Q: What does PET-MAD-S 1.6 (machine-learned potential) give for LuAgSb4O12 [No. 2]?
A: The compression modulus is 101 GPa.

Q: What does r2SCAN give for rock-salt MgO?
A: The compression modulus is 171 GPa.
In the lab, it shows a bulk modulus of 159.9 GPa (periclase, single crystal, 298 K, isothermal, ultrasonic interferometry).

Q: What does LDA give for R8 Si?
A: The compression modulus is 90 GPa.
Experiment gives Si (R-3) a bulk modulus of 108 GPa (Si-XII (r8), pressure derivative fixed at 5, compression).

Task: estimate the MACE-MPA-0 (machine-learned potential) result for SnTiO3 [No. 74].
Answer: compression modulus 159 GPa
In the lab, SnTiO3 (R-3) shows a bulk modulus of 23 GPa (synchrotron powder diffraction in a diamond anvil cell to 19 GPa).

Task: estimate the PET-OMat-S (machine-learned potential) result for Hf2TiRuN4 [No. 47].
Answer: compression modulus 251 GPa

Task: estimate the MACE-MPA-0 (machine-learned potential) result for ordered RuGe0.5Si0.5 [No. 26].
Answer: compression modulus 194 GPa

Task: estimate the SevenNet-l3i5 (machine-learned potential) result for MnFe2Pt4Ni5 [Pmm2].
Answer: compression modulus 176 GPa

Task: estimate the MACE-MPA-0 (machine-learned potential) result for ordered Hf0.5Ti0.5S2 [No. 65].
Answer: compression modulus 83 GPa